Calculated properties

In<sub>3</sub>PAsBi (space group Imm2) was studied in DFT-PBEsol, where its G<sub>H</sub> equals 20.41 GPa, its polycrystalline Young's modulus (Hill) equals 53.90 GPa, its Poisson's ratio (Voigt–Reuss–Hill average) equals 0.321, its longitudinal sound speed in the polycrystalline material equals 3.572 km/s, its aggregate shear-wave velocity V<sub>S</sub> equals 1.836 km/s and its elastic Debye temperature θ<sub>D</sub> equals 196.7 K.

Within PET-MAD-S 1.6 (machine-learned potential), ordered Ga<sub>0.2</sub>In<sub>0.8</sub>N (space group I-4m2) is found to have a G<sub>H</sub> of 61.46 GPa, a polycrystalline Young's modulus (Hill) of 161.7 GPa, an elastic modulus C<sub>11</sub> of 250.8 GPa, an elastic modulus C<sub>12</sub> of 60.92 GPa, an elastic modulus C<sub>13</sub> of 124.1 GPa and an elastic modulus C<sub>33</sub> of 196.3 GPa.

Within MACE-MPA-0 (machine-learned potential), CaLaPd (space group I4mm) is found to have a G<sub>H</sub> of 14.27 GPa, a polycrystalline Young's modulus (Hill) of 37.12 GPa, an elastic modulus C<sub>11</sub> of 63.45 GPa, an elastic modulus C<sub>12</sub> of 19.28 GPa, an elastic modulus C<sub>13</sub> of 19.29 GPa and an elastic modulus C<sub>33</sub> of 42.23 GPa.

Within PET-OMAD-S (machine-learned potential), Mg<sub>3</sub>Hg<sub>2</sub>SSe<sub>4</sub> (space group R3m) is found to have a G<sub>H</sub> of 13.51 GPa, a polycrystalline Young's modulus (Hill) of 37.08 GPa, an elastic modulus C<sub>11</sub> of 71.66 GPa, an elastic modulus C<sub>12</sub> of 40.29 GPa, an elastic modulus C<sub>13</sub> of 34.31 GPa and an elastic modulus C<sub>33</sub> of 76.54 GPa.

Within PET-OMAD-S (machine-learned potential), Zn<sub>6</sub>SnO<sub>8</sub> (space group Fm-3m) is found to have a G<sub>H</sub> of 55.05 GPa, a polycrystalline Young's modulus (Hill) of 147.0 GPa, an elastic modulus C<sub>11</sub> of 199.4 GPa, an elastic modulus C<sub>12</sub> of 123.0 GPa, an elastic modulus C<sub>44</sub> of 70.35 GPa and a Poisson's ratio (Voigt–Reuss–Hill average) of 0.335.

Gd<sub>3</sub>Cu<sub>2</sub>AgO<sub>6</sub> (space group C2/m) was studied in DFT-r2SCAN, where its G<sub>H</sub> equals 30.78 GPa, its polycrystalline Young's modulus (Hill) equals 84.99 GPa, its highest phonon frequency at q = 0 for the cell used in the calculation equals 645.8 cm-1, its highest spin moment of any atom equals 6.909 μ_B, its ΔE<sub>mix</sub> vs. R-3m GdCuO<sub>2</sub> and R-3m GdAgO<sub>2</sub> equals 12.61 meV atom⁻¹ and its Poisson's ratio (Voigt–Reuss–Hill average) equals 0.381.

Within PET-OMAD-S (machine-learned potential), α-Ti (space group P63/mmc) is found to have a G<sub>H</sub> of 47.74 GPa, a polycrystalline Young's modulus (Hill) of 124.9 GPa, an elastic modulus C<sub>11</sub> of 174.7 GPa, an elastic modulus C<sub>12</sub> of 79.04 GPa, an elastic modulus C<sub>13</sub> of 69.01 GPa and an elastic modulus C<sub>33</sub> of 195.7 GPa. Experiment gives it a shear modulus of 43.8 GPa (293 K), a Young's modulus of 110 GPa (approximate), a C11 of 162.4 GPa (single crystal), a C12 of 90 GPa (experimental value quoted from Landolt-Börnstein), a C13 of 69 GPa (α, hexagonal close-packed, single crystal, 298 K, adiabatic) and a C33 of 189.4 GPa (hcp, single crystal, 73 K).

Cd4S3O (space group P-43m) was studied in PET-OMat-S (machine-learned potential), where its G<sub>H</sub> equals 17.10 GPa, its polycrystalline Young's modulus (Hill) equals 46.85 GPa, its highest phonon frequency at q = 0 for the cell used in the calculation equals 343.1 cm-1, its ΔE<sub>mix</sub> vs. F-43m CdS and F-43m CdO equals 41.02 meV atom⁻¹, its Poisson's ratio (Voigt–Reuss–Hill average) equals 0.369 and its longitudinal sound speed in the polycrystalline material equals 4.088 km/s.

MoPt<sub>8</sub> (space group I4/mmm) was studied in GFN1-xTB (tight binding), where its G<sub>H</sub> equals 16.20 GPa, its polycrystalline Young's modulus (Hill) equals 47.11 GPa, its elastic modulus C<sub>11</sub> equals 192.2 GPa, its elastic modulus C<sub>12</sub> equals 159.6 GPa, its elastic modulus C<sub>13</sub> equals 162.1 GPa and its elastic modulus C<sub>33</sub> equals 186.2 GPa.

Within SevenNet-0+D3(BJ) (machine-learned potential), ZnGa<sub>2</sub>ZrN<sub>4</sub> (space group I-4) is found to have a G<sub>H</sub> of 57.81 GPa, a polycrystalline Young's modulus (Hill) of 154.7 GPa, an elastic modulus C<sub>11</sub> of 210.2 GPa, an elastic modulus C<sub>12</sub> of 138.8 GPa, an elastic modulus C<sub>13</sub> of 136.4 GPa and an elastic modulus C<sub>33</sub> of 190.0 GPa.

Within PET-MAD-S 1.6 (machine-learned potential), Mg<sub>2</sub>Hg<sub>2</sub>ZnS<sub>5</sub> (space group R3m) is found to have a G<sub>H</sub> of 18.78 GPa, a polycrystalline Young's modulus (Hill) of 50.95 GPa, an elastic modulus C<sub>11</sub> of 87.13 GPa, an elastic modulus C<sub>12</sub> of 45.34 GPa, an elastic modulus C<sub>13</sub> of 41.17 GPa and an elastic modulus C<sub>33</sub> of 104.6 GPa.

Within DFT-r2SCAN, InP (space group P4<sub>2</sub>/mnm) is found to have a G<sub>H</sub> of 23.69 GPa, a polycrystalline Young's modulus (Hill) of 63.14 GPa, an E − E<sub>ZB</sub> of 71.97 meV atom⁻¹, a Poisson's ratio (Voigt–Reuss–Hill average) of 0.333 and a calculated Vickers hardness (empirical relation) of 3.577 GPa. Experimentally, InP (F-43m) has a shear modulus of 34 GPa, a Young's modulus of 89 GPa and a Poisson's ratio of 0.36. Experimentally, InP (zincblende, F-43m) has a Knoop hardness of 535 kgf/mm², or 5.25 GPa (300 K).

Within PET-MAD-S 1.6 (machine-learned potential), PdSn<sub>2</sub> (space group Pnnm) is found to have a G<sub>H</sub> of 22.43 GPa, a polycrystalline Young's modulus (Hill) of 61.48 GPa, a Poisson's ratio (Voigt–Reuss–Hill average) of 0.370, a longitudinal sound speed in the polycrystalline material of 3.615 km/s, an aggregate shear-wave velocity V<sub>S</sub> of 1.641 km/s and an elastic Debye temperature θ<sub>D</sub> of 194.1 K. Experiment gives PdSn2 (tetragonal, I41/acd) a Debye temperature of 172.2 K (calorimetric, low-temperature heat capacity).

Ca<sub>3</sub>LaY<sub>3</sub>O<sub>9</sub> (space group R3) was studied in MACE-MPA-0+D3(BJ) (machine-learned potential), where its G<sub>H</sub> equals 40.21 GPa, its polycrystalline Young's modulus (Hill) equals 106.9 GPa, its elastic modulus C<sub>11</sub> equals 184.7 GPa, its elastic modulus C<sub>12</sub> equals 88.05 GPa, its elastic modulus C<sub>13</sub> equals 49.07 GPa and its elastic modulus C<sub>33</sub> equals 199.3 GPa.

Cr<sub>2</sub>RuIr<sub>5</sub> (space group I4/mmm) was studied in PET-OMat-S (machine-learned potential), where its G<sub>H</sub> equals 193.8 GPa, its polycrystalline Young's modulus (Hill) equals 476.5 GPa, its highest phonon frequency at q = 0 for the cell used in the calculation equals 225.9 cm-1, its Poisson's ratio (Voigt–Reuss–Hill average) equals 0.230, its longitudinal sound speed in the polycrystalline material equals 5.619 km/s and its aggregate shear-wave velocity V<sub>S</sub> equals 3.330 km/s.

Within PET-OMAD-S (machine-learned potential), Au<sub>4</sub>In<sub>7</sub>Sn (space group P-43m) is found to have a G<sub>H</sub> of 13.74 GPa, a polycrystalline Young's modulus (Hill) of 38.61 GPa, an elastic modulus C<sub>11</sub> of 85.17 GPa, an elastic modulus C<sub>12</sub> of 59.26 GPa, an elastic modulus C<sub>44</sub> of 14.29 GPa and a Poisson's ratio (Voigt–Reuss–Hill average) of 0.405.